r2SCAN+rVV10 run on PbSnTe2 (space group #166) finished: mean atomic volume = 33.0 Å3/atom
PBEsol run on BaRh2 (space group I41/amd) finished: mean atomic volume = 23.4 Å3/atom
r2SCAN+rVV10 run on CuInSiTe4 (space group I-4) finished: mean atomic volume = 30.9 Å3/atom
r2SCAN+rVV10 run on BiIO6 (space group #148) finished: mean atomic volume = 12.3 Å3/atom
r2SCAN+rVV10 run on LiTlSO4 (space group P63) finished: mean atomic volume = 14.7 Å3/atom
r2SCAN+rVV10 run on KYZnTe3 (space group #63) finished: mean atomic volume = 32.4 Å3/atom
r²SCAN run on BaY2NiO5 (space group #127), spin-unpolarized finished: mean atomic volume = 13.1 Å3/atom; vs experiment: BaY2NiO5 (Immm): volume = 13.65 Å³/atom (diffraction)
r²SCAN run on MgTaB4 (space group #191) finished: mean atomic volume = 9.4 Å3/atom
r²SCAN run on CuTaF6 (space group #149) finished: mean atomic volume = 13.7 Å3/atom
r²SCAN run on KScO2 (space group #166) finished: mean atomic volume = 13.6 Å3/atom
r²SCAN run on Sr2MgH6 (space group #147) finished: mean atomic volume = 12.2 Å3/atom
PBE run on ZrW (space group #221) finished: mean atomic volume = 18.9 Å3/atom
r²SCAN run on MnNiP (space group Pnma) finished: mean atomic volume = 11.9 Å3/atom
r²SCAN run on Pa2Ni8P (space group #38) finished: mean atomic volume = 13.5 Å3/atom
r²SCAN run on Li3AgTe2 (space group Ia-3) finished: mean atomic volume = 23.3 Å3/atom
r2SCAN+rVV10 run on Sr2RuSi (space group #129) finished: mean atomic volume = 31.6 Å3/atom
vdW-DF3-opt2 run on Cs2F (space group #164) finished: mean atomic volume = 46.1 Å3/atom
r²SCAN run on Rh2Pt2Au (space group #139) finished: mean atomic volume = 15.1 Å3/atom
r²SCAN run on Ca2Ir2Si (space group #15) finished: mean atomic volume = 20.2 Å3/atom; vs experiment: volume = 20.21 Å³/atom (diffraction)
r2SCAN+rVV10 run on aluminum oxyfluoride (AlOF) (space group #59) finished: mean atomic volume = 9.7 Å3/atom
PBE run on rhodplumsite (Rh3Pb2S2) finished: mean atomic volume = 19.6 Å3/atom
r²SCAN run on Li5O2(OH) (space group #4) finished: mean atomic volume = 7.9 Å3/atom
r²SCAN run on CsBi2F7 (space group #59) finished: mean atomic volume = 19.2 Å3/atom
r2SCAN+rVV10 run on Tl2CuInCl6 (space group #146) finished: mean atomic volume = 25.5 Å3/atom
r2SCAN+rVV10 run on LaB2N3 (space group P63/mcm) finished: mean atomic volume = 11.5 Å3/atom
r²SCAN run on SrNiGe (space group Pnma) finished: mean atomic volume = 22.5 Å3/atom; vs experiment: volume = 22.71 Å³/atom (293 K, diffraction)
r²SCAN run on CaPr2Ni2 (space group #127) finished: mean atomic volume = 24.4 Å3/atom
r2SCAN+rVV10 run on Ca3NF3 (space group #221) finished: mean atomic volume = 15.4 Å3/atom
r2SCAN+rVV10 run on lanthanum oxybromide (LaOBr) (space group #129) finished: mean atomic volume = 21.2 Å3/atom; vs experiment: volume = 21.31 Å³/atom (diffraction)
r²SCAN run on Y2O2(SeO3) (space group #2) finished: mean atomic volume = 15.5 Å3/atom
PBEsol run on TiRe4RuN2 (space group P-6m2) finished: mean atomic volume = 11.9 Å3/atom
r²SCAN run on VNiPd6 (space group #6) finished: mean atomic volume = 14.4 Å3/atom